Computed values

BaInAs (P63/mmc) by PBEsol => mean atomic volume 30.6 A^3/atom
fcc copper, under 2.5 GPa by LDA => mean atomic volume 11.0 A^3/atom; vs lab value: Cu (Fm-3m) at ambient pressure: volume = 11.58 Å³/atom (diffraction)
VWTa4C6 (P3m1, trigonal), -2.4% isotropic strain within the (0001) plane by PET-MAD-S 1.6 (machine-learned potential) => mean atomic volume 10.4 A^3/atom
CrO3 (Ama2) by r2SCAN+D3(BJ) => mean atomic volume 13.9 A^3/atom; vs lab value: volume = 14.71 Å³/atom (diffraction)
Pd3Li2SeO8 (R-3m, rhombohedral) by PBE => mean atomic volume 11.8 A^3/atom
Li2Co3NbO8 (P63mc), -1.2% uniaxial strain along [11-20] by PET-OMat-S (machine-learned potential) => mean atomic volume 9.6 A^3/atom
gallium(III) phosphide (R-3m, rhombohedral) by PBE => mean atomic volume 21.4 A^3/atom; vs lab value: GaP (F-43m): volume = 20.24 Å³/atom (diffraction)
Ru3WTi2 (Cmmm, orthorhombic), -1.5% uniaxial deformation along [100] by PBE => mean atomic volume 14.7 A^3/atom
CuCdO2 (P21/m, monoclinic) by PBEsol => mean atomic volume 12.8 A^3/atom
ordered HgS0.5Se0.5 (Cm, monoclinic) by MACE-MPA-0 (machine-learned potential) => mean atomic volume 29.1 A^3/atom
RbInS2 (I-42d) by PBEsol => mean atomic volume 29.6 A^3/atom; vs lab value: RbInS2 (C2/c): volume = 29.33 Å³/atom (diffraction)
Pb2SbNbTe6 (P-3m1) by PBEsol => mean atomic volume 33.3 A^3/atom
alpha-TiNBr (Pmmn), -1.5% biaxial strain in the (001) plane by LDA => mean atomic volume 16.7 A^3/atom; vs lab value: unstrained TiNBr (Pmmn): volume = 18.26 Å³/atom (diffraction)
In5Bi3 (I4/mcm), -3% uniaxial strain along [110] by PET-OMAD-S (machine-learned potential) => mean atomic volume 27.9 A^3/atom
PtRuNb2 (P4/mmm, tetragonal) by r2SCAN => mean atomic volume 16.0 A^3/atom
TiSn2Ba3O9 (P4/mmm, tetragonal), -1.6% isotropic strain within the (100) plane by rigid-ion Morse (force field) => mean atomic volume 13.4 A^3/atom
InB2N2Sb (Cm, monoclinic), under 9 GPa by PBEsol => mean atomic volume 13.2 A^3/atom
MnRhB2P2 (Pm) by PBEsol => mean atomic volume 11.0 A^3/atom
ordered Ta0.25Nb0.75C (Pmm2, orthorhombic) by MACE-MPA-0 (machine-learned potential) => mean atomic volume 13.1 A^3/atom
Cs2AgPBr6 (P4/mmm) by PBEsol => mean atomic volume 30.4 A^3/atom
AlAuBr4 (R-3m, rhombohedral) by PBE+D3 => mean atomic volume 25.9 A^3/atom
CoFe (Pm-3m, cubic) by PBE => mean atomic volume 11.6 A^3/atom; vs lab value: volume = 11.66 Å³/atom (diffraction)
ordered Al0.25In0.75As0.25Sb0.75 (R3m, rhombohedral) by PBEsol => mean atomic volume 31.5 A^3/atom
BiPd2La2 (P4/mbm, tetragonal) by PBE => mean atomic volume 26.1 A^3/atom